Compound  Space group  System  Functional  Remark  Result  experiment
scheelite strontium tungstate  -  -  DFT-r2SCAN  the highest polar mode's  TO phonon at Γ 808 cm⁻¹  -
epsilon-Cu3Sn  Cmcm, No. 63  -  r2SCANh  -  formation energy 0.00 eV per atom  Cu3Sn (phase not stated): formation enthalpy = -8 kcal/mol (298 K)
zircon-type LuPO4  I41/amd  -  LAK  -  bulk modulus 170 GPa  bulk modulus = 169.3 GPa (Hill average of elastic constants measured by Brillouin scattering)
Cs2CuNbSe4  Fddd, No. 70  -  r2SCANh  -  calculated band gap 2.53 eV  -
B2 cobalt aluminide  -  -  r2SCANh  -  isotropic shear modulus 138 GPa; isotropic Young's modulus 312 GPa; isotropic Poisson's ratio 0.128; elastic constant C11 292 GPa; elastic constant C12 63.7 GPa; elastic constant C13 63.7 GPa  Young's modulus = 300 GPa (B2, 250 K)
CaZn2N2  P-3m1, No. 164  -  r2SCAN0  -  formation energy -0.55 eV per atom  -
PtHg  P4/mmm  -  optB88-vdW  -  formation energy 0.05 eV per atom  -
cubic perovskite cesium tin chloride  -  structure relaxed with r2SCAN+rVV10  LC-ωPBE  -  calculated band gap 5.16 eV  band gap = 2.83 eV (cubic perovskite, powder, 300 K, UV-visible diffuse reflectance)
trirutile cobalt antimonate  -  -  DFT (LDA)  -  lattice constant a 4.610 Å; lattice constant c 9.308 Å  a = 4.649, c = 9.276 Å (diffraction)
cubic sodium tungstate  -  -  DFT-r2SCAN  -  lattice constant a 9.114 Å  a = 9.13 Å (298 K, time-of-flight neutron powder diffraction)
half-Heusler titanium cobalt antimonide  -  -  DFT-r2SCAN  -  volume 16.7 Å³ per atom  -
CuSe3Br  Pmna, No. 53  -  r2SCAN0  -  calculated band gap 2.95 eV  CuSe3Br (phase not stated): optical gap = 2.0 eV (single crystal, 298 K, approximate value, spectral reflectance)